Simulation summary

## Co2Sn3Pb (Fmm2)
HISS+SOC results
average volume per atom: 17.9 Å³ per atom

## CsTlCu2Br3Cl (P1)
r²SCAN results
directional harmonic mean hole mass ⟨1/m_h*⟩⁻¹: 2.673 m0
max. Γ phonon freq. (computed cell): 353.8 cm⁻¹
ΔE_mix vs. I222 CsTlCu₂Cl₄ and I222 CsTlCu₂Br₄: -0.778 meV atom⁻¹

## NbAgCo3Ni (R3m)
DFT-LDA results
remark: doubtful
ΔE_mix vs. F-43m NbAgCo₄ and F-43m NbAgNi₄: 6.126 meV atom⁻¹

## Sr4TeSe3 (P4/mmm)
evGW0@PBEsol results
calculated electronic band gap: 3.37 eV

## OsO₄ (osmium oxide) (I-42m), at a pressure of 8 GPa
HSE06+D3 results
average volume per atom: 12.7 Å³ per atom
expt.: OsO4 (C2) at ambient pressure: volume = 16.43 Å³/atom (diffraction)

## 6H-CdI2 (P3m1)
optB86b-vdW results
calculated electronic band gap: 2.19 eV
expt.: CdI2 (hexagonal): band gap = 3.47 eV

## BaCa₂Zn₂ intermetallic (Cmmm)
r²SCAN results
Debye temperature Θ_D from the average sound velocity: 190.5 K

## Zr4GaSiC2 (P-6m2)
PET-OMAD-S (machine-learned potential) results
lowest optical-branch frequency at the BZ center (negative for an imaginary mode): 74.94 cm⁻¹